Simulation summary

Si5Ge3 [P-43m, #215] (at 2 GPa) was studied in PBE+D3(BJ), where its directional harmonic mean hole mass ⟨1/mh*⟩⁻¹ equals 0.179 mₑ.

Lu2SiO5 [P2_1/c, #14] (-1.5% biaxial strain parallel to (001)) was studied in GGA-PBE, where its volume equals 12.2 A^3/atom. Experimentally, unstrained Lu2SiO5 (P21/c) has a volume of 12.04 Å³/atom (diffraction).

Al4PAs3 [Pmm2, #25] (-0.8% biaxial strain parallel to (001)) was studied in r2SCANh, where its calculated Eg equals 2.06 eV.

Within LAK, Pb2SnTiO6 [Pmm2, #25] is found to have a heat of formation of -2.17 eV per atom.

CuInPCl [I2_12_12_1, #24] (-1% biaxial strain parallel to (001)) was studied in MACE-MPA-0 (machine-learned potential), where its volume equals 24.5 A^3/atom.

HfTa [Cm] was studied in PET-MAD-S 1.6 (machine-learned potential), where its heat of formation equals 0.10 eV per atom.

Hf2Zr2C3N [R3m, #160] (uniaxially strained by +3% along [0001]) was studied in DFT-LDA, where its N(E) within ~0.2 eV of EF equals 0.175 states/eV per atom, its total energy per atom referenced to zero strain equals 14.95 meV per atom and its axial stress under uniaxial loading (tensile positive) equals 13.17 GPa.

Within r2SCAN meta-GGA, AgIn [P3m1] (+1.6% biaxial strain in the (0001) plane) is found to have a (0001) out-of-plane strain of -1.459 %.

C [R-3m] (+0.5% uniaxial strain along [11-20]) was studied in GFN1-xTB (tight binding) (remark: without LO-TO splitting), where its top zone-centre optical mode equals 1506 cm⁻¹. When unstrained C (diamond, Fd-3m) is measured, the highest zone-centre phonon is 1332 cm⁻¹ (single crystal, T2g, Raman).

Within DFT-LDA, In2AuSb3 [P-3m1, #164] is found to have a N(E) within ~0.2 eV of EF of 0.550 states/eV per atom.

Within GGA-PBEsol, LaYTa2O8 [P2] (+1.6% uniaxial strain along [001]) is found to have a volume of 12.9 A^3/atom.

Within PBE+D3(BJ), W3MoS4Se4 [P3m1, #156] (-3% biaxial strain parallel to (0001)) is found to have a calculated minimum direct energy gap of 1.352 eV.